{"formula": "hcp Li", "sg": "P63/mmc", "xc": "DFT-PBE", "D(E) averaged from about 0.4 eV below to about 0.4 eV above EF [states/eV per atom]": 0.467}
{"formula": "hexagonal Co4GeBi", "sg": "P-6m2", "xc": "DFT-PBE", "volume [Å^3/atom]": 13}
{"formula": "tetragonal SnSi2", "sg": "I4/mmm", "xc": "GFN1-xTB (tight binding)", "relative energy vs. the P3m1 polymorph [meV atom⁻¹]": 24.04}
{"formula": "monoclinic In3Ga2AlAs6", "sg": "Cm", "xc": "MACE-MPA-0 (machine-learned potential)", "formation energy from the elements [eV atom⁻¹]": -0.3}
{"formula": "HfTi4C2N3", "sg": "R3m", "xc": "PET-OMat-S (machine-learned potential)", "lowest zone-center optical phonon frequency (negative if imaginary) [cm-1]": 101.2}
{"formula": "β-GaSe", "sg": "P63/mmc", "case": "at a pressure of 1 GPa", "xc": "DFT (LDA)", "volume [Å^3/atom]": 23, "experiment": "GaSe (P63/mmc) at ambient pressure: volume 24.24 Å³/atom (diffraction)"}
{"formula": "orthorhombic SiGe", "sg": "Imm2", "case": "-2.25% (100) biaxial strain", "xc": "GFN1-xTB (tight binding)", "calculated electronic band gap [eV]": 0.0, "experiment": "Si0.5Ge0.5 (alloy, amorphous): optical gap 1.43 eV (film, hydrogenated a-Si,Ge:H, about 50 at.% Ge, magnetron sputtered, Tauc plot)"}
{"formula": "orthorhombic tridymite (SiO2)", "sg": "C2221", "case": "-2.4% biaxial strain in the (100) plane, other dimensions held", "xc": "Vashishta (force field)", "strain energy [meV atom⁻¹]": 3.901, "average in-plane normal stress (+ tensile, − compressive) [GPa]": -1.901}
{"formula": "wurtzite BeTe", "sg": "P63mc", "case": "-2.4% biaxial strain in the (0001) plane", "xc": "SevenNet-l3i5 (machine-learned potential)", "volume [Å^3/atom]": 22}
{"formula": "Fe2Cr2O7", "sg": "C2/m", "xc": "PBE+U", "largest on-site spin moment [Bohr magnetons]": 4.010}
{"formula": "Zr3Cu2Zn", "sg": "Fd-3m", "case": "at 9 GPa", "xc": "PET-MAD-S 1.6 (machine-learned potential)", "volume [Å^3/atom]": 16}
{"formula": "cubic LiHgP", "sg": "F-43m", "case": "+1% (111) biaxial strain", "xc": "r2SCAN+D3(BJ)", "volume [Å^3/atom]": 19}
{"formula": "rhombohedral Mg3ZnSi2O8", "sg": "R-3m", "case": "+2.4% (0001) biaxial strain", "xc": "DFT-PBE", "CBM effective mass [m₀]": 0.34}
{"formula": "rhombohedral Sc4InN5", "sg": "R-3m", "case": "+0.75% [11-20] uniaxial strain", "xc": "DFT-PBEsol", "volume [Å^3/atom]": 12}
{"formula": "HgZnSe2", "sg": "P3m1", "case": "+1.6% biaxial strain in the (0001) plane", "xc": "Stillinger-Weber (force field)", "strain energy [meV atom⁻¹]": 4.504, "average in-plane normal stress (+ tensile, − compressive) [GPa]": 1.751}
{"formula": "rhombohedral TiSiC2", "sg": "R3m", "case": "+0.8% [0001] uniaxial strain", "xc": "DFT-PBE", "hole eff. mass (directional harmonic avg.) [m₀]": 1.456, "strain energy [meV atom⁻¹]": 0.735, "uniaxial tensile stress (negative in compression) [GPa]": 2.550}
{"formula": "cubic Sb2Ti2O7", "sg": "Fd-3m", "case": "at the lattice parameters of Sb2Sn2O7", "xc": "DFT-PBEsol", "remark": "doubtful", "hole eff. mass (directional harmonic avg.) [m₀]": 2.336}
{"formula": "AuCd", "sg": "P-6m2", "xc": "TPSS", "remark": "doubtful", "avg. Fermi velocity vF [10⁵ m/s]": 11.75}
{"formula": "cubic FeAl", "sg": "Pm-3m", "xc": "DFT-PBE", "volume [Å^3/atom]": 12, "experiment": "volume 12.32 Å³/atom (diffraction)"}
{"formula": "orthorhombic Ba3Mg2Zr3Sb10", "sg": "Amm2", "xc": "DFT-PBE", "D(E) averaged from about 0.4 eV below to about 0.4 eV above EF [states/eV per atom]": 0.560}
{"formula": "orthorhombic KLiTa2O6", "sg": "Pmm2", "xc": "SevenNet-0 (machine-learned potential)", "formation energy from the elements [eV atom⁻¹]": -2.7}
{"formula": "Ta5CrC6", "sg": "C2/m", "xc": "PET-OMat-S (machine-learned potential)", "formation energy from the elements [eV atom⁻¹]": -0.5}
{"formula": "trigonal TiWN", "sg": "P3m1", "case": "+3% [0001] uniaxial strain", "xc": "DFT-PBE", "calculated electronic band gap [eV]": 0.0}
{"formula": "B2 CoAl", "sg": "Pm-3m", "case": "at the lattice parameters of CoGa", "xc": "DFT-PBEsol", "magnetization M [μ_B/atom]": 0.0}
{"formula": "trigonal Ge3Si", "sg": "P-3m1", "case": "+2% equibiaxial strain in (11-20), other strain components zero", "xc": "DFT (LDA)", "lowest zone-center optical phonon frequency (negative if imaginary) [cm-1]": 51.43}
{"formula": "HfO2", "sg": "Pca21", "xc": "DFT-PBE", "remark": "doubtful: it includes the strain energy of another functional's geometry", "relative energy vs. the P21/c polymorph [meV atom⁻¹]": 26.82}
{"formula": "SnSi11", "sg": "C222", "case": "+0.8% biaxial strain in the (001) plane", "xc": "DFT (r2SCAN)", "volume [Å^3/atom]": 16}
{"formula": "NaCl-type InSe", "xc": "PBE+D3(BJ)", "bulk elastic modulus [GPa]": 57, "experiment": "bulk modulus 51.2 GPa (rock-salt, high-pressure phase, equation of state extrapolated to zero pressure, powder XRD)"}
{"formula": "GeSi4C5", "sg": "I-4", "xc": "DFT-PBEsol", "bulk elastic modulus [GPa]": 214}
{"formula": "cubic ReTe2", "sg": "Pa-3", "xc": "DFT (LDA)", "remark": "doubtful: it includes the strain energy of another functional's geometry", "relative energy vs. the R3m polymorph [meV atom⁻¹]": -2.38}
{"formula": "W2Se3Te", "sg": "P3m1", "case": "P3m1 order with 15% unlike pairs", "xc": "PET-MAD-S 1.6 (machine-learned potential)", "remark": "doubtful: it includes the strain energy of another functional's geometry", "formation energy from the elements [eV atom⁻¹]": -0.5}
{"formula": "trigonal In4YSc3N8", "sg": "P3m1", "xc": "DFT (r2SCAN)", "volume [Å^3/atom]": 15}